| Formula | Space group | Case | Method | Remark | Calculated minimum direct band gap [eV] | lab value |
|---|---|---|---|---|---|---|
| Zn₂LaSbO₆ | #148 | - | DFT (PBE) | - | 2.897 | - |
| CdZn₂O₃ | #156 | - | r2SCAN meta-GGA | - | 0.442 | - |
| Cd₂ZnSe₃ | #119 | -3% biaxial strain parallel to (001), zero out-of-plane strain | PBE+D3 | - | 0.712 | unstrained Cd2ZnSe3 (alloy, P63mc): band gap 1.99 eV (295 K, photoluminescence) |
| GeBiSbTe₄ | - | two-dimensional crystal, ε = +3% along the shortest lattice translation, zero transverse strain | HSE06@PBE | - | 0.823 | - |
| InGaSeTe | #186 | - | r2SCAN+rVV10 | - | 0.367 | - |
| Al4P3As | I-42m | - | GW (G₀W₀@PBE) | - | 2.249 | - |
| GeSi9 | R3m | - | HSE06 hybrid DFT | - | 2.020 | - |
| BaSrZr2O6 | Pmm2 | -1.5% uniaxial strain along [010], other dimensions held | DFT (PBEsol) | - | 3.525 | - |
| CdZnSSe | #156 | - | HSE06@PBE | - | 2.154 | Cd0.5Zn0.5S0.5Se0.5 (wurtzite, P63mc): band gap 2.43 eV (film, 300 K, optical transmission) |
| Bi₃Te₂Se | #156 | - | PBE0@PBE | doubtful: the step to a band edge, which was taken from another method's bands, may not hold here | 0.815 | - |
| BN | P63/mmc | -1% biaxial strain in the (0001) plane | PBE0@PBE | - | 5.720 | BN (hexagonal (layered), P63/mmc): smallest direct gap 6.42 eV (film, 300 K, photocurrent excitation spectroscopy) |
| KNa₂SbI₆ | #83 | - | r2SCAN+rVV10 | - | 0.572 | - |